Computed values

ordered K0.5Rb0.5Au (Fm-3m, cubic) (-2.4% biaxial strain in the (001) plane) was studied in PBE, where its density equals 6.382 g/cm³, its mean distance to the nearest neighbour equals 3.527 Å, its shortest distance from K to its first shell of neighbours equals 3.527 Å, its longest distance from K to its first shell of neighbours equals 3.527 Å and its strain normal to the (001) plane equals 1.785 %.
Within PBEsol, TiCo2 (P6_3/mmc, hexagonal) is found to have a volume of 12 Å³/atom. Measurements on TiCo2 (Fd-3m) find a volume of 12.55 Å³/atom (diffraction).
Ba2Bi2O5 (P2_1/c, monoclinic) was studied in r2SCAN, where its lattice constant a equals 7.415 Å, its lattice constant b equals 7.543 Å, its lattice constant c equals 6.166 Å, its density equals 7.569 g/cm³, its mean distance to the nearest neighbour equals 2.212 Å and its β of the conventional cell equals 100.6 °. Measurements on Ba2Bi2O5 (P21/c) find a = 7.341, b = 7.579, c = 6.072 Å (synchrotron X-ray and neutron powder diffraction, on the paper's own axes).
awaruite (Ni3Fe) (+1.2% biaxial strain in the (001) plane) was studied in EAM (force field), where its energy relative to the unstrained cell equals 1.402 meV/atom and its mean in-plane stress, positive in tension equals 1.607 GPa.